Simulation summary

r2SCAN run on MgRhIr2 intermetallic [Imm2] finished: resistivity–mean free path product along the worst axis = 19.6 ×10⁻¹⁶ Ω m²
r2SCAN run on Y7PS5 [C2/m] finished: density of electronic states at ε_F = 0.45 per eV per atom
r2SCAN+rVV10 run on ordered K0.5Na0.5TlCl2 [P2/m] finished: shortest Na–Cl bond length = 2.89 Å, shortest K–Cl bond length = 3.03 Å, shortest Tl–Cl bond length = 3.13 Å
r2SCAN+U run on SrAlPuO6 [P-31c] finished: magnitude of m_s(Pu) with SOC = 1.15 μ_B, net spin magnetic moment including spin–orbit interaction = 0.97 μB per formula unit
r2SCAN run on MnSnS2 (manganese tin sulfide) [R-3m] finished: resistivity–mean free path product along the worst axis = 19.7 ×10⁻¹⁶ Ω m², charge-current spin polarization P_j = 11 %
r2SCAN run on Sc3CoB7 [Cmcm] finished: real relative permittivity (n² − k²) at 633 nm = 7.3, Im(ε) at 633 nm = 14
r2SCAN run on Rb8ThMo6O24 (rubidium thorium molybdenum oxide) [C2/c] finished: average Bader volume of Rb = 25.1 Å^3, average Bader volume of Th = 17.4 Å^3, average Bader volume of Mo = 11.2 Å^3, average Bader volume of O = 17.7 Å^3
r2SCAN run on CuGe12Si16P3 [P1] finished: calculated energy gap = 0.25 eV
r2SCAN+U run on Gd2MnCrO6 (gadolinium manganese chromium oxide) [P21/c] finished: shortest Mn–O bond length = 1.90 Å, shortest Cr–O bond length = 1.97 Å, shortest Gd–O bond length = 2.29 Å
r2SCAN run on La3GdO4Cl4 [Pmm2] finished: energy separation to the next valence band of the same spin = 0.00 eV
r2SCAN run on Ba2AgAu4Sn3 intermetallic [P-4m2] finished: V/N = 25.8 Å3/atom
r2SCAN+rVV10 run on Tl9SmTe6 [I4/m] finished: energy spacing of the two uppermost valence bands = 0.60 eV
r2SCAN+rVV10 run on HfBr2Cl6 [C2/c] finished: average Bader volume of Hf = 11.9 Å^3, average Bader volume of Br = 30.9 Å^3, average Bader volume of Cl = 31.3 Å^3
r2SCAN run on Ca2PdGa3 intermetallic [Cm] finished: width of the photon-energy range with hyperbolic dispersion = 0.00 eV, absorptive part ε_2 of the interband dielectric function averaged from 800 to 2500 nm = 34
r2SCAN run on Pt2Zn3Sn2 intermetallic [P63/mmc] finished: Pt 5d contribution to N(E_F) in states per eV per Pt atom = 0.14, Zn 3d contribution to N(E_F) in states per eV per Zn atom = 0.007, Sn 5s contribution to N(E_F) in states per eV per Sn atom = 0.057, Sn 5p contribution to N(E_F) in states per eV per Sn atom = 0.32
r2SCAN+rVV10 run on K2AgPS4 [P-1] finished: n-type DOS effective mass = 2.1 m_0, effective density of states in the conduction band at 300 K = 7.4e+19 cm⁻³, energy separation between the two lowest conduction bands = 0.15 eV, valence-band hole effective mass = 1.6 m_0, effective hole mass for density of states calculations = 2.2 m_0, N_v at 300 K = 8.3e+19 cm⁻³
r2SCAN run on RuTaO4 (ruthenium tantalum oxide) [I41md] finished: shear modulus G = 99.5 GPa, E-modulus = 264 GPa, ν = 0.33, D_calc = 8.54 g/cc, bulk modulus B = 251 GPa, elastic anisotropy index Aᵁ = 2.4
r2SCAN run on YZr2Rh3 intermetallic [P4/mmm] finished: E_f = -0.84 eV per atom
r2SCAN with spin–orbit coupling run on La3SbO7 [Cmcm] finished: spin splitting of the valence band = 0.00 meV, spin-splitting parameter α of the valence band = 0.00 eV Å, energy separation of the spin-split conduction bands = 0.00 meV, conduction-band spin-splitting coefficient α = 0.00 eV Å
r2SCAN+rVV10 run on C12H28BrN [I-4] finished: mean net atomic charge of C from Bader analysis = 0.08 e, mean net atomic charge of H from Bader analysis = 0.03 e, mean net atomic charge of N from Bader analysis = -1.00 e, mean net atomic charge of Br from Bader analysis = -0.77 e
r2SCAN with spin–orbit coupling run on C16H16N2 [Cc] finished: spin splitting of the valence band = 0.00 meV, energy separation of the spin-split conduction bands = 0.00 meV
r2SCAN run on Cu2GaSbS4 [Pmn21] finished: electron effective mass m_e* along the a direction = 0.39 m_0, m_e*[001] = 0.45 m_0, electron effective mass along b = 2.2 m_0
r2SCAN run on NiRu2Pt8 intermetallic [C2/m] finished: elastic constant C11 = 415 GPa, elastic constant C12 = 200 GPa, elastic constant C13 = 171 GPa, elastic constant C22 = 379 GPa, elastic constant C23 = 212 GPa, elastic constant C33 = 389 GPa
r2SCAN+U run on layered LiFe(SO4)(OH) (remark: One compound that might be among its lowest competing phases, Fe7S8 (from the Materials Project, space group P3_121, with 45 atoms in its primitive cell), went uncalculated, so the energy above the hull may be too low) finished: E above hull = 0.0 meV per atom